At the GGA-PBE level, orthorhombic Gd-Pt-Ag-Zn compound GdPt₂AgZn₂ in Imm2 (biaxially strained by +1.2% in the (001) plane) shows a net magnetization of 1.18 μB/atom. At the PET-OMAD-S (machine-learned potential) level, monoclinic HfTiCN in Cm (+1.5% uniaxial strain parallel to [010]) shows a cell volume per atom of 10.8 Å^3/atom. According to MEAM (force field), rhombohedral Co-Fe compound CoFe in R3̄m (+0.75% uniaxial strain parallel to [0001]) has a cell volume per atom of 11.6 Å^3/atom. In experiments on unstrained CoFe (Pm-3m), the volume is 11.66 Å³/atom (diffraction). According to r²SCAN+rVV10, α-SnO in P4/nmm (biaxially strained by -2.25% in the (001) plane, cell otherwise fixed) has a N(E) within ~0.2 eV of E_F of 0.067 states/eV per atom, an E_strained − E_unstrained of 11.92 meV atom⁻¹ and an avg. in-plane stress (+ = tension) of -4.901 GPa. At the GGA-PBE level, tetragonal Rb₂PdCl₄ (rubidium palladium chloride) in P4/mmm (biaxially strained by +0.8% in the (001) plane) shows a length of lattice vector a of 7.395 Å, a lattice constant c of 4.415 Å, a density of 2.883 g/cm3, an average nearest-neighbor distance of 2.650 Å, a distance from palladium to the closest atom in its first coordination shell of 2.336 Å and a maximum first-shell bond length around palladium of 2.336 Å. Experimentally, unstrained Rb2PdCl4 (P4/mmm) has a = 7.242, c = 4.356 Å (single crystal, single-crystal X-ray diffraction). According to PBE+D3(BJ), wurtzite BN (+0.5% uniaxial strain parallel to [0001]) has a static dielectric constant of 6.8. Measurements on unstrained BN (phase not stated) find a static permittivity of 7.1. At the WC level, Ti7NbC4 in R3m (+2.4% biaxial strain in the (10-10) plane, other dimensions held) shows a N(E) within ~0.4 eV of E_F of 0.567 states/eV per atom. At the r²SCAN level, IrTe2 in C2/m shows a cell volume per atom of 24.3 Å^3/atom. Experiment gives IrTe2 (C2) a volume of 23.77 Å³/atom (100 K, diffraction). At the PBEsol+D3(BJ) level, Ga3AlSb4 in Cm (-1.2% biaxial strain in the (001) plane) shows an E_strained − E_unstrained of 2.584 meV atom⁻¹ and an avg. in-plane stress (+ = tension) of -1.245 GPa. According to vdW-DF-cx, monoclinic WTi₂SnS₈ (tungsten titanium tin sulfide) in C2/m (-1% uniaxial strain parallel to [001]) has a N(E) within ~0.4 eV of E_F of 0.385 states/eV per atom. At the WC level, wurtzite BAs (biaxially strained by +2% in the (0001) plane, cell otherwise fixed) shows an E_strained − E_unstrained of 11.98 meV atom⁻¹ and an avg. in-plane stress (+ = tension) of 7.149 GPa. At the GGA-PBEsol level, hexagonal Nb₄VSe₈ (niobium vanadium selenide) in P6₃/mmc (under 4 GPa) shows a cell volume per atom of 18.8 Å^3/atom.